PBEsol+DMFT predicts that intermetallic Fe3Mo (space group Pm-3n) has a calculated electronic band gap of 0.00 eV.

hybrid DFT (HSE06) gives wurtzite-derived N3PZn2 a calculated direct band gap of 5.007 eV.

HSE12s gives BC3Co2 (space group Fmmm) (remark: doubtful: it relaxed to a cell whose proportions differ from the given one's by over 8%) a cell volume per atom of 8.5 Å3/atom.

SOGGA predicts that NbPd3Ge2 (space group P63/mmc) has a formation energy from the elements of -0.44 eV atom⁻¹.

RPA@r2SCAN predicts that NaLi3O4 (space group P-1) (P-1 order with 56% unlike pairs) (remark: doubtful: it includes the strain energy of another functional's geometry) has a formation energy from the elements of -1.47 eV atom⁻¹.

rVV10 predicts that C6H6BrN (space group P21/m) (at 6 GPa) has an electron effective mass of 2.48 m_e.

PET-MAD-S 1.6 (machine-learned potential) predicts that the tungsten carbide WC (space group P63/mmc) has a bulk modulus K of 363 GPa. Experimentally, WC (P-6m2) has a bulk modulus of 411.8 GPa (powder, synchrotron XRD in a diamond anvil cell to 50 GPa).

DFT (PBEsol) gives intermetallic FeCo2Rh (space group Pnma) a formation energy from the elements of 0.08 eV atom⁻¹.

DFT (PBEsol) predicts that intermetallic Co2Pt (space group P-3m1) has a net spin moment of 1.22 Bohr magnetons per atom.

OFR2 gives intermetallic Sc3Ni2Ag (space group P4/mmm) (+1.2% (100) biaxial strain) an electronic density of states near the Fermi level (within about 0.2 eV) of 0.729 states/eV per atom.

DFT (r2SCAN) gives trigonal BaSi2 (space group P-3m1) (-1.5% biaxial strain in the (11-20) plane) a strain perpendicular to the (11-20) plane of 0.777 %.

hybrid DFT (HSE06) gives AsBa4NiO8 (space group Cmmm) (constrained to the Ba4NiSbO8 lattice) a largest single-site spin moment (m_max) of 1.178 μB.

rev-vdW-DF2 predicts that Al4CCl6O (space group R3m) has a cell volume per atom of 25.8 Å3/atom.

hybrid DFT (HSE06) gives the iron indium selenide Fe2InSe2 (space group I4/mmm) a net spin moment of 1.37 Bohr magnetons per atom.

hybrid DFT (HSE06) predicts that Ca2ZrTiN4 (space group P4mm) has a calculated electronic band gap of 2.18 eV.

HSE06+D3 predicts that the mercury iodide HgI (space group I4/mmm) (pressure: 0.5 GPa) has a calculated direct band gap of 2.671 eV and a hole effective mass (harmonic mean over directions) of 0.569 m_e.